Formula & Space group & System & Method & Remark & Highest phonon wavenumber at q = 0 (without LO–TO splitting) [cm^-1] & experiment \\
\hline
CuAgSn$_8$ & C222 & - & MACE-MPA-0 (machine-learned potential) & without LO-TO splitting & 132 & - \\
magnetite (iron(II,III) oxide) & Fd$\bar{3}$m & uniaxial [001] strain of -1.5% & DFT-PBEsol & doubtful; without LO-TO splitting & 627 & unstrained Fe3O4 (cubic inverse spinel, Fd-3m): highest zone-centre phonon = 668 cm⁻¹ (single crystal, Raman spectroscopy) \\
VMo & Imma & - & DFT-r2SCAN & without LO-TO splitting & 292 & - \\
W$_5$Pt & Cmmm & - & DFT-PBEsol & without LO-TO splitting & 203 & - \\
Sc$_3$Ni$_2$Zn & P4/mmm & +2.4% biaxial strain in (100), no Poisson relaxation & PET-OMat-S (machine-learned potential) & without LO-TO splitting & 238 & - \\
dimolybdenum nitride & R$\bar{3}$m & P = 8 GPa & DFT-PBEsol & without LO-TO splitting & 659 & - \\
Hf$_2$CrN$_3$ & Immm & under biaxial strain of +1.5% in the (001) plane & DFT-r2SCAN & without LO-TO splitting & 626 & - \\
Sc$_2$GaN$_3$ & C2/m & - & DFT-PBEsol & without LO-TO splitting & 681 & - \\